Computed values

ZrSn2S6 (R-3, rhombohedral) was studied in rVV10 (remark: doubtful: the gap is so narrow that the bands may be inverted), where its mean electron effective mass equals 0.51 m_e.
Within DFT (PBEsol), TaIrNiAl (R3m) is found to have a density of 13.44 g/cm³, a mean distance to the nearest neighbour of 2.562 Å, a lattice constant a of 4.260 Å, a lattice constant c of 10.82 Å and a mean distance from the Ni site to its 8 nearest neighbours of 2.645 Å.
Within GFN1-xTB (tight binding), TiPt2S2Se4 (P3m1, trigonal) (remark: doubtful: it relaxed to a cell whose proportions differ from the given one's by over 8%) is found to have a density of states within about 0.2 eV of the Fermi level of 1.160 states/eV per atom.
Within LDA+SOC, NiCuTe (F-43m, cubic) (at 20 GPa) is found to have a density of states within about 0.2 eV of the Fermi level of 0.426 states/eV per atom and a mean Fermi velocity of 6.954 10⁵ m/s.
MoRuRhSi (I4/mmm) was studied in r2SCAN+SOC, where its volume equals 13.4 Å³/atom.
Within DFT (r2SCAN), YAg2Zn2 (I4/mmm, tetragonal) (biaxially strained by -1.2% in the (110) plane) is found to have a volume of 18.9 Å³/atom.
YTiS (P4/nmm, tetragonal) was studied in DFT (r2SCAN), where its volume equals 20.8 Å³/atom.
Within optB88-vdW, BaRh3B2 (P6/mmm, hexagonal) (biaxially strained by +1% in the (0001) plane) is found to have a volume of 14.5 Å³/atom.
Within HISS, KAgC2 (P4/mmm) (-0.75% biaxial strain in the (110) plane) (remark: without LO-TO splitting) is found to have a highest zone-center phonon frequency of 2131 cm-1. When unstrained KAgC2 (P4/mmm) is measured, the highest zone-centre phonon is 1963 cm⁻¹ (Raman).
chalcopyrite AgGaS2 (I-42d) (-4.5% biaxial strain in the (001) plane, other dimensions held) was studied in DD-r2SCANH, where its calculated band gap equals 2.89 eV. Experimentally, unstrained AgGaS2 (chalcopyrite, I-42d) has a band gap of 2.69 eV (300 K, direct).
Within hybrid DFT (HSE06), Hg3S2Se (P31m, trigonal) (same cell size and shape as Cd3S2Se) is found to have a calculated smallest direct gap of 0.285 eV.
MgScTi (P3m1, trigonal) was studied in optPBE-vdW, where its resistivity times mean free path, ρλ (in the basal plane) equals 18.91 10⁻¹⁶ Ω m² and its resistivity times mean free path, ρλ (along c) equals 32.48 10⁻¹⁶ Ω m².
In2GeSTe2 (P3m1, trigonal) was studied in r2SCAN+rVV10, where its density of states within about 0.2 eV of the Fermi level equals 0.263 states/eV per atom.
Ga2AlP3 (I-4m2) (+1% biaxial strain in the (001) plane) was studied in hybrid DFT (HSE06), where its calculated smallest direct gap equals 2.378 eV.
CaZnPH (R-3m) was studied in DFT (LDA) (remark: doubtful: it includes the strain energy of another functional's geometry), where its formation energy equals -0.80 eV/atom.
ordered CdTe0.5S0.5 (P-4m2, tetragonal) was studied in B3PW91, where its calculated band gap equals 1.59 eV.